Simulation summary

1. Ni₅V (C2/m, monoclinic): LDA density of states within about 0.2 eV of the Fermi level 1.026 states/eV per atom
2. Hf₂O₈SiTi (Cmm2, orthorhombic), biaxial ε_∥ = -1%, (001) plane: SevenNet-0 (machine-learned potential) volume 10.9 Å³/atom
3. PtYb (Pm3̄m, cubic), biaxial ε_∥ = +2.4%, (111) plane: GGA-PBEsol density of states within about 0.2 eV of the Fermi level 0.250 states/eV per atom, mean Fermi velocity 3.005 10⁵ m/s, energy relative to the unstrained cell 11.92 meV/atom, mean in-plane stress, positive in tension 4.079 GPa
4. Ir7Sn (Fm-3m), +2.4% uniaxial strain along [110]: r²SCAN density of states within about 0.2 eV of the Fermi level 0.762 states/eV per atom, energy relative to the unstrained cell 11.24 meV/atom, uniaxial stress, positive in tension 9.891 GPa
5. Se₂Ti (Pa3̄, cubic): GFN1-xTB (tight binding) volume 19.1 Å³/atom; vs experimental value: Se2Ti (P-3m1): volume = 21.80 Å³/atom (diffraction)
6. AlCo₂Sn₂ (P3̄m1, trigonal), biaxial ε_∥ = +2%, (101̄0) plane: HSE theoretical band gap 0.00 eV
7. HfN₃V₂ (P2₁/m, monoclinic), cell parameters taken from HfTi₂N₃: rev-vdW-DF2 density of states within about 0.4 eV of the Fermi level 0.569 states/eV per atom
8. anatase TiO2 (I41/amd), +2.25% shear strain between [001] and [100]: r²SCAN hole mass (harmonic mean over directions) 1.478 m_e, energy relative to the unstrained cell 0.946 meV/atom, shear stress 1.183 GPa; vs experimental value: unstrained TiO2 (anatase, I41/amd): hole mass = 0.8 m_e (298 K)